{"formula": "GeSbSe", "sg": "C2/m", "xc": "rev-vdW-DF2", "E_form [eV/atom]": -0.06}
{"formula": "Mo₂CoGe", "sg": "#216", "case": "in the Fe₂CoGe lattice", "xc": "TASK", "density of states within about 0.2 eV of the Fermi energy [states/eV per atom]": 0.548, "Fermi velocity averaged over the Fermi surface [10⁵ m/s]": 3.485, "spin polarization near the Fermi level [%]": 69.60, "largest single-site spin moment (m_max) [μB]": 0.728}
{"formula": "Hf₂Mn₂N", "sg": "#65", "case": "in the Hf₂Ti₂N lattice", "xc": "DFT-PBEsol", "net magnetization [Bohr magnetons per atom]": 0.99}
{"formula": "Pb₃Zn₂CdS₃Se₃", "sg": "#8", "xc": "MACE-MPA-0 (machine-learned potential)", "lowest optical phonon frequency at Γ (imaginary shown as negative) [cm-1]": 17.71}
{"formula": "Ta₅C₃P₂", "sg": "#166", "case": "-1.5% uniaxial deformation along [0001]", "xc": "PET-OMat-S (machine-learned potential)", "energy relative to the unstrained structure [meV atom⁻¹]": 2.010, "σ_uniaxial (tensile > 0) [GPa]": -3.484}
{"formula": "HfTiMoPd", "sg": "#99", "case": "+1.2% biaxial strain parallel to (001)", "xc": "DFT-PBEsol", "volume per atom [Å3/atom]": 16.7}
{"formula": "Ta2MoCrN4", "sg": "P-6m2", "xc": "DFT (LDA)", "density of states within about 0.2 eV of the Fermi energy [states/eV per atom]": 0.436}
{"formula": "Zn2Si2Bi3Sb", "sg": "C2", "xc": "DFT (LDA)", "volume per atom [Å3/atom]": 29.0}
{"formula": "Y₃PtAg₂", "sg": "#123", "xc": "HSEsol", "density of states within about 0.2 eV of the Fermi energy [states/eV per atom]": 0.552}
{"formula": "LaGeTaO₆", "sg": "#102", "xc": "OFR2", "volume per atom [Å3/atom]": 12.6}
{"formula": "K₂MgCoH₆", "sg": "#164", "case": "P = 5 GPa", "xc": "DFT-PBEsol", "volume per atom [Å3/atom]": 11.6}
{"formula": "Y₃CoGaS₇", "sg": "#173", "case": "spins antiparallel between neighbouring (0001) planes", "xc": "DFT-r2SCAN", "a [Å]": 9.532, "cell parameter along the c axis [Å]": 6.158, "density [g/cc]": 4.248, "nearest-neighbor distance averaged over all atoms [Å]": 2.412, "experiment": "Y3CoGaS7 (P63): a = 9.547 Å (powder XRD)"}
{"formula": "Rb₂AgBr₇", "sg": "#139", "xc": "DFT-PBEsol", "remark": "doubtful", "harmonic average of the effective mass of holes over crystal directions [m₀]": 0.241}
{"formula": "Co₃Cu", "sg": "#194", "xc": "PET-OMat-S (machine-learned potential)", "E_form [eV/atom]": 0.09}
{"formula": "C₇H₅BrS₂", "sg": "#4", "xc": "r2SCAN+D3(BJ)", "average first-shell bond length around the S site [Å]": 1.568}
{"formula": "Fe₅Si", "sg": "#123", "xc": "DFT-HSE06", "volume per atom [Å3/atom]": 12.2}